DFT results

| Crystal | Symmetry | Case | experiment | Method | Volume [Å³ per atom] |
|---|---|---|---|---|---|
| ScSBr | C2/m | - | - | HSE06+D3(BJ) | 27 |
| ordered Ta0.5Nb1.5Se | P4mm | -3% biaxial strain in the (001) plane | - | r2SCAN+D3(BJ) | 18 |
| Cd3Zn3Se2Te4 | Cm | - | - | Stillinger-Weber (force field) | 29 |
| ordered Hf0.8Zr0.2S1.2Se0.8 | P3m1 | - | - | rVV10 | 24 |
| ZrCuAl | P-6m2 | - | - | DFT (r2SCAN) | 17 |
| SrGa4O7 | C2/c | - | volume = 14.11 Å³/atom (diffraction) | r2SCAN+D4 | 14 |
| Ga3PAsSb | Imm2 | - | - | MS0 | 24 |
| rhombohedral ZnIn2S4 | R3m | +1.5% biaxial strain in the (0001) plane | unstrained ZnIn2S4 (R3m): volume = 22.65 Å³/atom (diffraction) | r2SCAN+D3(BJ)-ATM | 23 |
| BaMgPd2In2 | P-3m1 | - | - | DFT (PBEsol) | 24 |
| ordered Zr0.5Ti0.5Te2 | P2/m | - | - | rVV10 | 30 |
| thortveitite-type Sc2Ge2O7 | C2/m | -0.75% biaxial strain in the (100) plane | - | MS1 | 13 |
| Cu2ZrP2 | P-3m1 | - | - | HSE12s+SOC | 16 |
| Ti3Zr | P-6m2 | - | - | DFT (PBEsol) | 18 |
| CsRbHfBr4I2 | Cm | - | - | DFT (PBEsol) | 37 |
| indium niobate | F-43m | - | InNbO4 (P2/c): volume = 11.96 Å³/atom (diffraction) | MACE-MPA-0 (machine-learned potential) | 31 |
| ordered Mg0.5Cd0.5S0.5Te0.5 | R3m | +1% biaxial strain in the (0001) plane | - | MS1 | 29 |
| chalcopyrite ZnSiAs2 | I-42d | at 1 GPa | - | DFT (PBEsol) | 21 |
| RePt3 | I4/mmm | - | - | optB86b-vdW | 15 |
| Ba2CuAu | P63/mmc | - | - | optB88-vdW | 37 |
| Ba2ZnIn | Fm-3m | - | - | DFT (PBEsol) | 34 |
| Sn4SSe2Te | Cmmm | - | - | HISS | 27 |
| CsYRuH6 | F-43m | - | - | revTPSS | 13 |
| CoPtW2P4 | P-3m1 | - | - | rev-vdW-DF2 | 14 |
| Si4GeSn3 | Pmm2 | - | - | rVV10 | 27 |